Computed values

Os (P63/mmc)
functional: r2SCAN
remark: metallic, and in good metals electrons carry most of the heat
Wiedemann–Franz estimate of κe at T = 300 K: 100 W m-1 K-1
Pugh's ratio B/G: 1.54
longitudinal sound velocity: 5.97 km s⁻¹
transverse sound velocity: 3.53 km s⁻¹
average sound velocity: 3.91 km s⁻¹
ΘD: 483 K
minimum lattice contribution to the thermal conductivity: 1.2 W m-1 K-1
observed: longitudinal speed of sound = 5750 m/s, or 5.75 km/s (polycrystal, 293 K), transverse speed of sound = 3.34 km/s (hcp), Debye temperature = 500 K (compiled low-temperature limit)

ZnAuGe (F-43m, cubic)
functional: r2SCAN
reflectance at 450 nm: 61 %
reflectance at 550 nm: 47 %
reflectance at 633 nm: 49 %
reflectance at 650 nm: 51 %

Rh3NiNa3S8 (R-3m, rhombohedral)
functional: r2SCAN
average Na Bader charge: 0.86 e
average Ni Bader charge: 0.76 e
average Rh Bader charge: 0.64 e
average S Bader charge: -0.66 e

Ru5Sc2GeB2 (P4/mbm, tetragonal)
functional: r2SCAN
reflectance at 450 nm: 44 %
reflectance at 550 nm: 38 %
reflectance at 633 nm: 44 %
reflectance at 650 nm: 45 %

ZnNi2Mg2 (Immm, orthorhombic)
functional: r2SCAN
ε2 at 3 eV excluding the intraband (Drude) term: 15
ε2 at 5 eV excluding the intraband (Drude) term: 4.3

Ho6Ni2Sn (Immm)
functional: r2SCAN
real dielectric function ε1(633 nm): -2.2
imaginary part of the dielectric constant at a wavelength of 633 nm: 18

BiZr3 (P4/mmm, tetragonal)
functional: r2SCAN
ε2 at 3 eV excluding the intraband (Drude) term: 14
ε2 at 5 eV excluding the intraband (Drude) term: 14

AlPt2ScBa (I-4m2, tetragonal)
functional: r2SCAN
calculated energy gap including spin-orbit interaction: 0.00 eV

Pb3RbBr7 (C2/m, monoclinic)
functional: r²SCAN+rVV10
calculated energy band gap: 2.9 eV

CrCo2NaF8 (Cmmm, orthorhombic)
functional: r²SCAN+U
conduction-band density-of-states effective mass: 3.6 m_e
effective density of states for electrons at T = 300 K: 1.7e+20 cm^-3
separation between the lowest conduction band and the next one of the same spin: 0.37 eV
effective hole mass: 18 m_e
DOS effective mass m*_DOS (holes): 16 m_e
effective density of states in the valence band at 300 K: 1.6e+21 cm^-3

Nb3HfO6 (R-3, rhombohedral)
functional: r2SCAN
single-crystal elastic constant C15: -17.3 GPa

NiRb2Cl5 (I4mm, tetragonal)
functional: r²SCAN+U+rVV10
average volume per atom: 28 Å³/atom